First-principles data

WC predicts that CrTiNbN3 (P-3m1) (+3.6% uniaxial strain along [0001]) has a mean density of states in a window of roughly ±0.4 eV centred on E_F of 0.497 states/eV per atom, a DOS spin polarization near E_F of 10.81 % and a largest atomic spin magnetic moment of 2.133 μ_B.
PBE+D3(BJ) gives Sn2S3Se (Pm) (+3% biaxial strain in the (100) plane, other dimensions held) a calculated lowest direct band-gap energy E_dir of 0.894 eV.
GGA-PBE gives ordered Ge1.5Si1.5N4 (Pm) (+1.5% biaxial strain in the (100) plane) a strain energy per atom of 5.983 meV atom⁻¹ and a mean biaxial stress (tension positive) of 5.517 GPa.
GGA-PBE predicts that Zn3SeTe2 (Cmc2_1) (+1.5% biaxial strain in the (001) plane) has a maximum distance from Te to its first-shell neighbors of 2.691 Å and an ε_⊥ (normal to the (001) plane) of -0.768 %.
rev-vdW-DF2 predicts that ordered Sn0.5Ge0.5Te (Pmn2_1) (at 1 GPa) has a maximum distance from Ge to its first-shell neighbors of 2.828 Å and a volume change of -3.525 %.
Tersoff (force field) predicts that hexagonal-diamond germanium has an average volume per atom of 22.6 Å³/atom. Experimentally, Ge (Fd-3m) has a volume of 22.63 Å³/atom (diffraction).
GGA-PBE gives ordered Hf0.5Ti0.5S2 (P-3m1) (remark: doubtful: the gap is so narrow that the bands may be crossed or inverted) a calculated energy band gap of 0.13 eV.
GGA-PBEsol predicts that CoNi4Pd5 (P-6m2) (on the lattice of CoNi4Cu5) has a mean density of states in a window of roughly ±0.2 eV centred on E_F of 1.391 states/eV per atom, a DOS spin polarization near E_F of -68.52 % and a largest atomic spin magnetic moment of 1.777 μ_B.
GGA-PBEsol gives Si2GeO6 (C222) (+1% biaxial strain in the (001) plane) (remark: doubtful) a hole effective mass (harmonic mean over directions) of 2.634 m_e.
GGA-PBE predicts that Al2PAs (P-4m2) (+2% uniaxial strain along [110]) has an average volume per atom of 22.4 Å³/atom.
PBE+D3(BJ) predicts that HfSn3S2Se6 (P3m1) has a bulk modulus B_0 of 35 GPa.
PET-OMat-S (machine-learned potential) predicts that Pt7Si4 (Imm2) has an average volume per atom of 15.0 Å³/atom.